orthorhombic RuB2, (100) surface, 11.4 Å slab by PET-OMat-S (machine-learned potential) -> surface formation energy 2.38 J/m^2
InGa2AlAs2N2 (Cm) by PET-OMAD-S (machine-learned potential) -> cell volume per atom 17.4 Å³ per atom
alpha-GeTe (R3m), (11-20) surface, 6.2 Å film by DFT (PBEsol) -> IP 4.78 eV
ZnSnAs2 (P3m1) by DFT-LDA (remark: doubtful) -> isotropic shear modulus μ (Hill approximation) 27.35 GPa, aggregate Young's modulus Y (VRH) 71.67 GPa, stiffness matrix element C11 109.7 GPa, stiffness matrix element C12 56.60 GPa, stiffness matrix element C13 27.11 GPa, stiffness matrix element C33 125.3 GPa; vs experimental value: ZnSnAs2 (I-42d): Young's modulus 98 GPa
CoAs2 (P21/c), (010) surface, 5.8 Å film by r2SCAN+rVV10 -> calculated smallest direct gap 0.555 eV; vs experimental value: bulk CoAs2 (P21/c): band gap 0.35 eV (thermal gap, approximate)
Al by PBE+D4 -> electronic density of states near the Fermi level (within about 0.4 eV) 0.416 states/eV per atom
Ti2CrCN2 (P-3m1), O substituting for C, 1 of 4 replaced by DFT (PBEsol) -> substitution energy -3.67 eV
CrPb2O5 (C2/m) by r2SCAN meta-GGA -> calculated largest gap near EF 1.921 eV, calculated HOMO-LUMO gap 1.921 eV; vs experimental value: CrPb2O5 (C2/m): band gap 2.4 eV (film, spectral photoconductivity)